MgCdTe2 (P3m1), +3% shear strain between [1-100] and [0001] by LDA → CBM effective mass 0.10 m0
cubic strontium stannate (Pm-3m) by TPSS → average volume per atom 13.8 A^3/atom; vs measured: SrSnO3 (Pnma): volume = 13.07 Å³/atom (diffraction)
Nb2AsP (Imm2), +1.6% biaxial strain in the (001) plane by PBEsol → lattice parameter a 3.409 Å, lattice parameter b 3.456 Å, cell parameter along the c axis 11.28 Å, volumetric mass density 7.292 g/cc, mean nearest-neighbour distance 2.558 Å, minimum first-shell distance around As 2.610 Å
tetragonal La₂FeScO₆ (P4/mmm), under an applied pressure of 3 GPa by PBEsol (remark: doubtful) → largest single-site spin moment (m_max) 2.084 μB
cubic calcium hydride fluoride (CaHF) (F-43m) by PET-MAD-S 1.6 (machine-learned potential) → average volume per atom 13.3 A^3/atom
β-gallium(III) nitride by mBJ → directional harmonic mean hole mass ⟨1/mh*⟩⁻¹ 0.479 m0; vs measured: GaN (hexagonal, P63mc): hole mass = 0.6 m_e (298 K)
tetragonal Sr₂ZrRuO₆ (P4/mmm) by SevenNet-l3i5 (machine-learned potential) → elastic tensor component C44 60.47 GPa, polycrystalline Poisson's ratio ν (Hill average) 0.301, isotropic aggregate VP 6.899 km s⁻¹, transverse sound velocity vt of the polycrystalline aggregate 3.683 km s⁻¹, θD^el 512.6 K
tetragonal Pt₂ZnAg (P4/mmm) by MACE-MPA-0 (machine-learned potential) → G_VRH 54.99 GPa, E_VRH 147.3 GPa, elastic tensor component C11 204.7 GPa, elastic tensor component C12 130.9 GPa, elastic tensor component C13 129.3 GPa, elastic tensor component C33 188.7 GPa
trigonal ordered ZnS₀.₅Se₀.₅ (P3m1), (0001)-plane biaxial strain: +2% by PBE → energy difference ΔE with respect to the unstrained lattice 6.240 meV atom⁻¹, mean biaxial stress (tension positive) 2.458 GPa
hexagonal ordered Si₀.₅Ge₀.₅ (P-6m2), (0001)-plane biaxial strain: -0.8% by r²SCAN → lattice parameter a 3.876 Å, cell parameter along the c axis 6.469 Å, volumetric mass density 3.975 g/cc, mean nearest-neighbour distance 2.374 Å, minimum first-shell distance around Ge 2.383 Å, d_max from Ge to its first coordination shell 2.462 Å
half-Heusler LuPtBi (F-43m) by rev-vdW-DF2 → average volume per atom 24.7 A^3/atom
c-boron arsenide by PBEsol → average volume per atom 13.6 A^3/atom; vs measured: volume = 13.63 Å³/atom (diffraction)
zinc-blende indium(III) phosphide (F-43m), (001)-plane biaxial strain: -3% by PBE → energy difference ΔE with respect to the unstrained lattice 13.74 meV atom⁻¹, mean biaxial stress (tension positive) -2.795 GPa
PtNiGe (P3m1) by PET-OMat-S (machine-learned potential) → elastic tensor component C44 33.07 GPa, polycrystalline Poisson's ratio ν (Hill average) 0.384, isotropic aggregate VP 3.927 km s⁻¹, transverse sound velocity vt of the polycrystalline aggregate 1.702 km s⁻¹, θD^el 234.4 K
WReS2Se2 (P3m1) by PBE+D3(BJ) → volumetric mass density 8.949 g/cc, mean nearest-neighbour distance 2.443 Å, lattice parameter a 3.186 Å, cell parameter along the c axis 12.50 Å, average distance from the W site to its 6 nearest neighbors 2.468 Å
HfPtS₂Se₂, sheet by PBEsol → directional harmonic mean hole mass ⟨1/mh*⟩⁻¹ 0.303 m0
Pb2CGe (P-4m2) by LDA → average volume per atom 24.5 A^3/atom
BaZnOS (Cmcm) by PBEsol → static dielectric constant ε0 16.5
trigonal ordered Sn₀.₅Ge₂.₅C (P3m1) by LDA → ΔEf 1.11 eV atom⁻¹
trigonal YScInN₃ (P-3m1), (0001)-plane biaxial strain: +1% by PBE → average volume per atom 13.3 A^3/atom
cubic Li₆HgCl₈ (Fm-3m) by PBE → G_VRH 14.84 GPa, E_VRH 37.47 GPa, elastic tensor component C11 39.44 GPa, elastic tensor component C12 19.77 GPa, elastic tensor component C44 19.54 GPa
monoclinic CaVAsO₆ (Cm), (001)-plane biaxial strain: -1% by PBEsol → average volume per atom 14.3 A^3/atom
monoclinic ordered Hf₀.₂₅Zr₀.₇₅Si (Pm) by PBEsol → ΔEf -0.99 eV atom⁻¹
monoclinic ordered Sn₀.₅Si₀.₅STe (Pm) by PBE+D3(BJ) (remark: doubtful) → average volume per atom 24.2 A^3/atom